{"compound": "SrPd3P2", "space_group": "C2/m, #12", "system": "(11-2) surface plane", "method": "r²SCAN", "electron work function [eV]": 3.76}
{"compound": "ordered Mg0.5Cd0.5Fe2O4", "space_group": "F-43m, #216", "method": "PBEsol+DMFT at 600 K, paramagnetic", "highest DMFT-calculated instantaneous local moment along the quantization axis [μB]": 4.75, "largest persistent on-site moment along one axis in the paramagnetic DMFT solution [μB]": 4.72, "DMFT band gap in the paramagnetic phase [eV]": 4.2}
{"compound": "SrCoF6", "space_group": "R-3m", "method": "the RPA on formation and cohesion (on r2SCAN's orbitals)", "remark": "from ferromagnetic hcp Co and F2 molecules", "energy of formation from the elements within the RPA [eV/atom]": -2.61}
{"compound": "antifluorite sodium telluride", "method": "r²SCAN", "volume [Å^3/atom]": 32.1, "experiment": "volume 32.60 Å³/atom (diffraction)"}
{"compound": "FeVO4 (ferric vanadate)", "space_group": "I4_1md, #109", "method": "r2SCAN+U", "volume [Å^3/atom]": 10.1, "experiment": "FeVO4 (Cmcm): volume 11.86 Å³/atom (diffraction)"}
{"compound": "α-BaZn2As2", "space_group": "Pnma, #62", "method": "HSE", "theoretical direct band gap [eV]": 0.76}
{"compound": "Pt2CuAl", "space_group": "P4/mmm", "method": "r²SCAN", "magnetic moment per atom [Bohr magnetons per atom]": 0.00}
{"compound": "Ba2CdRuO6", "space_group": "C2/m, #12", "method": "r²SCAN", "crystallographic density Dx [g cm⁻³]": 6.77, "signed distance to the hull of all other phases (positive above) [meV per atom]": 6, "cohesive energy Ec [eV/atom]": 4.84, "total density of states (TDOS) at EF [per eV per atom]": 0.75}